With HSE06 hybrid DFT, we obtain for cubic Sn3InO (Pm-3m) a mean atomic volume of 22.9 Å³/atom. Calculations on cubic Na2TaBiO6 (Fm-3m) with r2SCAN meta-GGA yield a mean atomic volume of 13.1 Å³/atom. Calculations on rhombohedral FrKF2 (R-3m) (under biaxial strain of -2.4% in the (0001) plane) with r2SCAN meta-GGA yield a mean atomic volume of 23.2 Å³/atom. With WC, we obtain for Zn2HfSnO6 (R3) a mean atomic volume of 11.4 Å³/atom. Calculations on post-perovskite magnesium metasilicate (uniaxially strained by +1% along [010]) with r2SCAN+D4 yield a mean atomic volume of 8.1 Å³/atom. In experiments on unstrained MgSiO3 (Pbca), the volume is 10.42 Å³/atom (diffraction). With DFT-LDA, we obtain for cubic AgPdAl2 (Fm-3m) a mean atomic volume of 14.5 Å³/atom. With HSE06 hybrid DFT, we obtain for Hf2ZrC2 (R-3m) a mean atomic volume of 15.2 Å³/atom. With GFN1-xTB (tight binding), we obtain for In3Al2As5 (R3m) (at 4 GPa) a mean atomic volume of 23.4 Å³/atom. Calculations on rhombohedral Cu3AsSeS3 (R3m) with DFT (PBEsol) yield a mean atomic volume of 18.6 Å³/atom. Calculations on ZnSiN2 (R-3m) with DFT (PBEsol) yield a mean atomic volume of 8.6 Å³/atom. Calculations on Mg3Sc2 (R-3m) with TM yield a mean atomic volume of 23.2 Å³/atom. With rev-vdW-DF2, we obtain for cubic ScNi4Au (F-43m) a mean atomic volume of 12.9 Å³/atom. Calculations on Ru3RhSn8 (P422) with HSEsol+SOC yield a mean atomic volume of 18.8 Å³/atom. Calculations on trigonal Cd2SnS2Te (P3m1) with PET-OMAD-S (machine-learned potential) yield a mean atomic volume of 30.4 Å³/atom. Calculations on trigonal WRu3N4 (P3m1) with r2SCAN meta-GGA yield a mean atomic volume of 11.1 Å³/atom. Calculations on monoclinic Sr5N2S2 (C2/m) with DFT (PBEsol) yield a mean atomic volume of 24.4 Å³/atom. With BEEF-vdW, we obtain for tetragonal VIr2Rh (P4/mmm) (under biaxial strain of -1% in the (110) plane) a mean atomic volume of 13.9 Å³/atom. With BLYP+D3(BJ), we obtain for tetragonal Na2CsNbO4 (I-42m) a mean atomic volume of 17.6 Å³/atom. Calculations on rhombohedral Mg3Hg4S5Se2 (R3m) with r2SCAN meta-GGA yield a mean atomic volume of 25.6 Å³/atom. Calculations on In3GaPAs3 (P3m1) with PBE0 yield a mean atomic volume of 26.3 Å³/atom. With r2SCAN meta-GGA, we obtain for orthorhombic Ta2NbAsB2 (Amm2) a mean atomic volume of 14.4 Å³/atom. With DFT (PBEsol), we obtain for trigonal indium(I) selenide (P-3m1) a mean atomic volume of 26.2 Å³/atom. With r2SCAN meta-GGA, we obtain for trigonal Rb2LiAlF6 (P-3m1) (under biaxial strain of -1% in the (11-20) plane) a mean atomic volume of 14.4 Å³/atom. Calculations on orthorhombic LaNi (Cmcm) with vdW-DF-cx yield a mean atomic volume of 21.9 Å³/atom.